First-principles data

compound & symmetry & system & method & remark & highest Γ-point phonon frequency [cm^-1] & expt. \\
\hline
VFe2Al & Fm-3m & +2% biaxial strain in the (110) plane, other dimensions held & SevenNet-l3i5 (machine-learned potential) & without LO-TO splitting & 334 & - \\
lanthanum copper oxysulfide & P4/nmm & - & PET-OMAD-S+D3(BJ) (machine-learned potential) & without LO-TO splitting & 408 & - \\
TiMg & R$\bar{3}$m & on the lattice of MgHf & PET-OMat-S (machine-learned potential) & without LO-TO splitting & 179 & - \\
AlGaNi$_2$ & Fm$\bar{3}$m & - & PET-OMat-S (machine-learned potential) & without LO-TO splitting & 296 & - \\
FeCrAs$_2$ & P$\bar{3}$m1 & - & MACE-MPA-0 (machine-learned potential) & doubtful: it relaxed to a cell whose proportions differ from the given one's by over 8%; without LO-TO splitting & 225 & - \\
SiGe & P3m1 & +2.4% uniaxial strain along [11-20] & DFT-PBEsol & without LO-TO splitting & 472 & Si0.5Ge0.5 (diamond-type random alloy, Fd-3m): highest zone-centre phonon 490 cm⁻¹ (film, 300 K, Raman scattering) \\
wurtzite BeO & P63mc & +0.8% biaxial strain in the (10-10) plane & DFT-PBEsol & without LO-TO splitting & 864 & unstrained BeO (bromellite, P63mc): highest zone-centre phonon 1097 cm⁻¹ (Raman) \\
hcp copper & P6$_3$/mmc & - & DFT-PBE & without LO-TO splitting & 245 & - \\
Sc$_2$YN$_3$ & P$\bar{3}$m1 & -0.8% uniaxial strain along [1-100] & DFT-PBE & without LO-TO splitting & 602 & - \\
CaF2-type nickel disilicide & - & +3.6% uniaxial strain along [001] & DFT-PBEsol & without LO-TO splitting & 342 & - \\
LiBiOS & P4/nmm & - & DFT (LDA) & without LO-TO splitting & 504 & - \\
marcasite-type ruthenium ditelluride & - & +3.6% uniaxial strain along [100], other dimensions held & DFT-PBE & without LO-TO splitting & 218 & unstrained RuTe2 (Pa-3): highest zone-centre phonon 247 cm⁻¹ (single crystal, 80 K, far-infrared reflectance peak) \\
tetragonal BaTiO3 & P4mm & +1.2% uniaxial strain along [001] & rigid-ion Morse (force field) & doubtful; without LO-TO splitting & 644 & unstrained BaTiO3 (P4mm): highest zone-centre phonon 515 cm⁻¹ (single crystal, Raman) \\
TiSiO4 & Cmmm & -2.25% biaxial strain in the (010) plane, other dimensions held & rigid-ion Morse (force field) & without LO-TO splitting & 1011 & - \\
CuTi & P$\bar{6}$m2 & - & DFT (LDA) & without LO-TO splitting & 262 & - \\
elpasolite (dipotassium sodium hexafluoroaluminate) & - & +1% biaxial strain in the (110) plane & DFT-PBEsol & without LO-TO splitting & 581 & unstrained K2NaAlF6 (Fm-3m): highest zone-centre phonon 590 cm⁻¹ (infrared band) \\
orthorhombic ZnSb & Pbca & -2% uniaxial strain along [100] & DFT-PBEsol & without LO-TO splitting & 202 & unstrained ZnSb (orthorhombic, Pbca): highest zone-centre phonon 195 cm⁻¹ (single crystal, infrared reflectivity) \\
ScB$_4$N$_5$ & R3m & - & MACE-MPA-0 (machine-learned potential) & without LO-TO splitting & 1150 & - \\
AuPt & P4/mmm & +1% biaxial strain in the (110) plane, other dimensions held & PET-OMAD-S (machine-learned potential) & without LO-TO splitting & 166 & - \\
Ti$_2$S$_3$Se & P3m1 & - & GFN1-xTB (tight binding) & doubtful: it relaxed to a cell whose proportions differ from the given one's by over 8%; without LO-TO splitting & 344 & - \\
TiO2 & P42/mnm & on the lattice of SnO2 & DFT-PBE & without LO-TO splitting & 602 & unstrained TiO2 (rutile, P42/mnm): highest zone-centre phonon 826 cm⁻¹ (B2g, highest Raman-active mode) \\
CaBGeP & P4/nmm & - & MACE-MPA-0 (machine-learned potential) & without LO-TO splitting & 610 & - \\
cubic zinc telluride & - & - & rSCAN & without LO-TO splitting & 175 & highest zone-centre phonon 176.8 cm⁻¹ (inelastic neutron scattering at room temperature) \\
CdI2-type rhodium ditelluride & - & +2.4% biaxial strain in the (0001) plane & DFT-PBEsol & without LO-TO splitting & 192 & - \\